First-principles data

We ran DFT-PBEsol on a (010)-oriented surface of Mg2Cd2HgS5 (Cm, #8) (4.1 Å thick film) and found that its electron affinity (EA) is 3.80 eV.

We ran DFT-PBEsol on a (010)-oriented surface of Ag3BrI2 (Imm2, #44) (6.7 Å thick film) and found that its electron affinity (EA) is 3.68 eV.

We ran mBEEF on a (110)-oriented surface of zinc-blende indium(III) phosphide (10.4 Å thick film) and found that its electron affinity (EA) is 4.05 eV. In experiments on it, the electron affinity is 4.4 eV ((110) face, derived from the photoelectric threshold).

When a 2D form of TlI-type thallous bromide (4-layer) is calculated with r2SCAN+rVV10, the electron affinity (EA) is 2.77 eV.

We ran r2SCAN+D4 on a 2D form of B2S2O9 (C2, #5) (3-layer) and found that its electron affinity (EA) is 2.07 eV.

We ran HISS on a (11-20)-oriented surface of SrHOCl (P63mc, #186) (6.2 Å thick film) and found that its electron affinity (EA) is 1.23 eV.

When a 2D form of TaOI2 is calculated with DFT (LDA), the electron affinity (EA) is 4.19 eV.

When a (11-20)-oriented surface of SrMnF6 (R-3m, #166) (10.7 Å thick film) is calculated with DFT-PBEsol, the electron affinity (EA) is 6.23 eV.

We ran DFT-HSE06 on a 2D form of V2Pt3S3Se7 (remark: doubtful) and found that its electron affinity (EA) is 4.92 eV.

When a (010)-oriented surface of TlHClBr (Cm, #8) (12.5 Å thick film) is calculated with HISS, the electron affinity (EA) is 2.21 eV.

We ran HISS on a (010)-oriented surface of MgPb2SSe2 (Imm2, #44) (11.8 Å thick film) and found that its electron affinity (EA) is 3.10 eV.

We ran rVV10 on a 2D form of Sb2Se3 (antimony(III) selenide) (P21/c, #14) (1-layer slab) and found that its electron affinity (EA) is 3.97 eV. Measurements on Sb2Se3 (Pnma) find an electron affinity of 4.15 eV.

We ran HISS+SOC on a Pt_Hf^× center (next to 1 S and 5 Se) in a sheet of Hf2Pt3S7Se3 (supercell size: 30 atoms) (remark: doubtful) and found that its electron affinity (EA) is 4.48 eV.

We ran HSEsol+SOC on a (110)-oriented surface of CaY2Se4 (Imma, #74) (8.7 Å thick film) and found that its electron affinity (EA) is 3.29 eV.

When a (010)-oriented surface of CuBSSe (Cc, #9) (7.2 Å thick film) is calculated with DFT-r2SCAN, the electron affinity (EA) is 3.91 eV.

When a (111)-oriented surface of K2PtCl6-type rubidium hafnium chloride (5.8 Å thick film) is calculated with r2SCAN+rVV10, the electron affinity (EA) is 2.53 eV.

We ran DFT-PBEsol on the (100) surface of Ga4AlAs5 (Imm2) (4.0 Å film) and found that its electron affinity (EA) is 3.71 eV.

We ran MS1 on a sheet of TiSe2 (P-3c1) (1 layer) and found that its electron affinity (EA) is 5.25 eV.

We ran r2SCAN+SOC on a (110)-oriented surface of Zn3S2Se (Cmc21, #36) (3.8 Å thick film) and found that its electron affinity (EA) is 2.89 eV.

When a (010)-oriented surface of YAlN2 (Pna21, #33) (14.0 Å thick film) is calculated with DFT-PBEsol, the electron affinity (EA) is 1.82 eV.

We ran DFT-r2SCAN on a (010)-oriented surface of BeZnSe2 (Pmc21, #26) (6.6 Å thick film) and found that its electron affinity (EA) is 2.92 eV.

We ran DFT-r2SCAN on a sheet of NiV2F12 (P-1) (2 layers) and found that its electron affinity (EA) is 6.97 eV.

When a (100)-oriented surface of ScAsS (P4/nmm, #129) (10.9 Å thick film) is calculated with DFT-HSE06, the electron affinity (EA) is 4.24 eV.

We ran TASK on a (100)-oriented surface of TlHBr2 (I4/mcm, #140) (14.7 Å thick film) and found that its electron affinity (EA) is 1.90 eV.